DFT results

Compound	Space group	Case	measured	Theory	Result
zircon-type scandium phosphate	I41/amd	-1.5% axial strain in the [110] direction	unstrained ScPO4 (I41/amd): optical gap = 7.5 eV (powder, exciton peak in VUV luminescence excitation spectrum)	DFT (r2SCAN)	computed band gap 5.30 eV
MoTaS2Se2	P-6m2	+2.4% equibiaxial strain in (0001)	-	PBE+D3(BJ)	lowest optical phonon at the zone centre (negative if imaginary) 23.21 cm⁻¹